Computed values

Q: What does PET-OMAD-S (machine-learned potential) give for ZnGaInO4 [R3m, No. 160] (+0.8% biaxial strain in the (0001) plane)?
A: The energy relative to the unstrained cell is 1.220 meV/atom and the mean in-plane stress, positive in tension is 2.051 GPa.

Task: estimate the PBE result for Fe2Ru6La3C6 [Fmmm, No. 69].
Answer: largest spin moment on one atom 0.000 μB

Q: What does EAM (force field) give for CuAl2 [I4/mmm, No. 139] (at 3 GPa)?
A: The lowest optical phonon at the zone centre (negative if imaginary) is 223.6 cm⁻¹.

Q: What does r2SCAN give for TiCoF6 [Fm-3m, No. 225] (-3% biaxial strain in the (001) plane) (remark: not the ground state; doubtful: the cells may be in different spin or electronic states, so their differences needn't come from the stated change)?
A: The strain normal to the (001) plane is 1.967 %.

Q: What does PBE give for AuCu2Co [F-43m]?
A: The volume is 13 Å³ per atom.

Task: estimate the LDA result for MoTiN [P3m1, No. 156] (on the lattice of TiMoC).
Answer: density of states within about 0.2 eV of the Fermi level 0.437 states/eV per atom and mean Fermi velocity 4.823 10⁵ m/s

Task: estimate the EAM (force field) result for Ta3W4 [R3] (+1.5% shear strain between [1-100] and [11-20]).
Answer: energy relative to the unstrained cell 1.359 meV/atom and shear stress 1.755 GPa

Task: estimate the r2SCAN result for Ge2SbGaTe5 [P3m1] (P3m1 order with 10% unlike pairs).
Answer: density of states within about 0.4 eV of the Fermi level 0.310 states/eV per atom

Task: estimate the r2SCAN result for ordered Hf0.5Ti0.5N [P4/mmm, No. 123].
Answer: lowest optical phonon at the zone centre (negative if imaginary) 206.7 cm⁻¹

Task: estimate the LDA result for Pt4S3Se5 [P3m1] (+3% shear strain between [0001] and [1-100]).
Answer: density of states within about 0.4 eV of the Fermi level 0.234 states/eV per atom

Q: What does SevenNet-l3i5 (machine-learned potential) give for V2CrN3 [Immm] (remark: without LO-TO splitting)?
A: The highest zone-center phonon frequency is 501 cm⁻¹.

Q: What does PBE give for wurtzite CuCl?
A: The volume is 20 Å³ per atom.
Experimentally, CuCl (P63mc) has a volume of 21.25 Å³/atom (diffraction).

Q: What does PBE give for AlGa2N3 [P-3m1, No. 164] (on the lattice of Sc2AlN3)?
A: The shear modulus (Hill average) is 68.35 GPa, the Young's modulus (Hill average) is 173.0 GPa, the elastic constant C11 is 320.4 GPa, the elastic constant C12 is 48.06 GPa and the elastic constant C13 is -2.72 GPa.

Q: What does r2SCAN give for Cd3S2Te [P3m1, No. 156]?
A: The bulk modulus is 52 GPa.

Q: What does PBEsol give for B5P3As2 [R3m, No. 160]?
A: The formation energy is -0.3 eV per atom.

Task: estimate the PBE+D3(BJ) result for ordered In0.75Ga0.25Te0.5Se0.5 [P3m1, No. 156] (-0.8% uniaxial strain along [11-20]).
Answer: energy relative to the unstrained cell 0.303 meV/atom and uniaxial stress, positive in tension -0.394 GPa